{"compound": "P", "space_group": "P2/m", "measured": "P (orthorhombic A17 black phosphorus, Cmce): highest zone-centre phonon 467 cm⁻¹ (Raman)", "method": "HSE06+D3(BJ)", "remark": "without LO-TO splitting", "highest optical phonon frequency at Γ [cm⁻¹]": 496}
{"compound": "ZnMoO4", "space_group": "P21/c", "system": "-1% biaxial strain in the (001) plane", "measured": "unstrained ZnMoO4 (P2/c): highest zone-centre phonon 878 cm⁻¹ (powder, FT-Raman)", "method": "DFT-PBEsol", "remark": "without LO-TO splitting", "highest optical phonon frequency at Γ [cm⁻¹]": 999}
{"compound": "ordered HgS0.2Te0.8", "space_group": "Imm2", "method": "DFT-PBEsol", "remark": "without LO-TO splitting", "highest optical phonon frequency at Γ [cm⁻¹]": 238}
{"compound": "Ca4Au", "space_group": "Pm-3m", "method": "DFT-PBEsol", "remark": "without LO-TO splitting", "highest optical phonon frequency at Γ [cm⁻¹]": 220}
{"compound": "HfTiMnIr", "space_group": "P4mm", "method": "DFT (LDA)", "remark": "without LO-TO splitting", "highest optical phonon frequency at Γ [cm⁻¹]": 339}
{"compound": "LaPtGe3", "space_group": "I4mm", "method": "DFT-PBEsol", "remark": "without LO-TO splitting", "highest optical phonon frequency at Γ [cm⁻¹]": 238}
{"compound": "PdNi2InSb", "space_group": "P3m1", "system": "at 2.5 GPa", "method": "MACE-MPA-0 (machine-learned potential)", "remark": "without LO-TO splitting", "highest optical phonon frequency at Γ [cm⁻¹]": 250}
{"compound": "ZnSbI", "space_group": "Cmcm", "method": "r2SCAN+D3(BJ)", "remark": "without LO-TO splitting", "highest optical phonon frequency at Γ [cm⁻¹]": 224}
{"compound": "MgCd2HgS4", "space_group": "I-42m", "method": "PET-OMAD-S (machine-learned potential)", "remark": "without LO-TO splitting", "highest optical phonon frequency at Γ [cm⁻¹]": 342}
{"compound": "chalcopyrite CdSiAs2", "system": "[110], [001] shear strain component = +3%", "method": "B3LYP+SOC", "remark": "without LO-TO splitting", "highest optical phonon frequency at Γ [cm⁻¹]": 375}
{"compound": "LaYBi2", "space_group": "R-3m", "system": "ε_biax = -1% in the (10-10) plane", "method": "DFT-r2SCAN", "remark": "without LO-TO splitting", "highest optical phonon frequency at Γ [cm⁻¹]": 161}
{"compound": "tetragonal HfO2", "system": "(100) in-plane biaxial strain of +2.4%, no out-of-plane cell relaxation", "measured": "unstrained HfO2 (P21/c): highest zone-centre phonon 773 cm⁻¹ (Raman scattering)", "method": "DFT-PBEsol", "remark": "without LO-TO splitting", "highest optical phonon frequency at Γ [cm⁻¹]": 639}
{"compound": "Sr2YNbO6", "space_group": "C2/m", "method": "MACE-MPA-0+D3(BJ) (machine-learned potential)", "remark": "without LO-TO splitting", "highest optical phonon frequency at Γ [cm⁻¹]": 749}
{"compound": "AuAs3O8", "space_group": "C2/m", "method": "DFT-r2SCAN", "remark": "without LO-TO splitting", "highest optical phonon frequency at Γ [cm⁻¹]": 948}
{"compound": "ZrNiGe half-Heusler", "method": "SG4", "remark": "without LO-TO splitting", "highest optical phonon frequency at Γ [cm⁻¹]": 256}
{"compound": "Au2AgCuIn2", "space_group": "C2", "method": "MACE-MPA-0 (machine-learned potential)", "remark": "without LO-TO splitting", "highest optical phonon frequency at Γ [cm⁻¹]": 192}
{"compound": "RbLiCaTe2", "space_group": "I-4m2", "method": "PET-OMAD-S (machine-learned potential)", "remark": "without LO-TO splitting", "highest optical phonon frequency at Γ [cm⁻¹]": 277}
{"compound": "InAl6N7", "space_group": "R3m", "method": "DFT-r2SCAN", "remark": "without LO-TO splitting", "highest optical phonon frequency at Γ [cm⁻¹]": 886}
{"compound": "Cd2Sn2AsP3", "space_group": "C2", "method": "PET-MAD-S 1.6 (machine-learned potential)", "remark": "without LO-TO splitting", "highest optical phonon frequency at Γ [cm⁻¹]": 326}
{"compound": "β-PtO2", "system": "ε = -4.5% along [001], all other strain components zero", "measured": "unstrained PtO2 (α, P-3m1): highest zone-centre phonon 560 cm⁻¹ (Eg, highest of Raman-active modes only, Raman scattering)", "method": "WC", "remark": "without LO-TO splitting", "highest optical phonon frequency at Γ [cm⁻¹]": 738}
{"compound": "ZnTiGa2", "space_group": "P4/mmm", "system": "using the MgTiGa2 cell parameters", "method": "DFT-r2SCAN", "remark": "without LO-TO splitting", "highest optical phonon frequency at Γ [cm⁻¹]": 238}
{"compound": "ordered Sr0.75Ca1.25As", "space_group": "C2", "method": "DFT-r2SCAN", "remark": "without LO-TO splitting", "highest optical phonon frequency at Γ [cm⁻¹]": 226}
{"compound": "BaAu2InS4", "space_group": "I222", "method": "DFT-PBEsol", "remark": "without LO-TO splitting", "highest optical phonon frequency at Γ [cm⁻¹]": 319}
{"compound": "TiSn2Te6", "space_group": "P-31m", "method": "r2SCAN+D3(BJ)", "remark": "without LO-TO splitting", "highest optical phonon frequency at Γ [cm⁻¹]": 222}
{"compound": "SrPbSe2", "space_group": "R-3m", "method": "PET-MAD-S 1.6 (machine-learned potential)", "remark": "without LO-TO splitting", "highest optical phonon frequency at Γ [cm⁻¹]": 147}
{"compound": "RbGeSbBr6", "space_group": "P312", "method": "DFT-r2SCAN", "remark": "without LO-TO splitting", "highest optical phonon frequency at Γ [cm⁻¹]": 187}
{"compound": "Li2SiSSe2", "space_group": "Imm2", "method": "DFT-PBEsol", "remark": "without LO-TO splitting", "highest optical phonon frequency at Γ [cm⁻¹]": 484}
{"compound": "K2AgAuTe2", "space_group": "P-6m2", "method": "DFT-PBEsol", "remark": "without LO-TO splitting", "highest optical phonon frequency at Γ [cm⁻¹]": 154}
{"compound": "CaSr3S4", "space_group": "P4/mmm", "method": "DFT (LDA)", "remark": "without LO-TO splitting", "highest optical phonon frequency at Γ [cm⁻¹]": 286}
{"compound": "CsLiZnTe2", "space_group": "I-4m2", "method": "DFT-r2SCAN", "remark": "without LO-TO splitting", "highest optical phonon frequency at Γ [cm⁻¹]": 328}
{"compound": "PtRu3", "space_group": "Pm-3m", "method": "PET-OMat-S (machine-learned potential)", "remark": "without LO-TO splitting", "highest optical phonon frequency at Γ [cm⁻¹]": 172}
{"compound": "K2CdGeO4", "space_group": "I-4", "method": "r2SCAN+D3(BJ)", "remark": "without LO-TO splitting", "highest optical phonon frequency at Γ [cm⁻¹]": 755}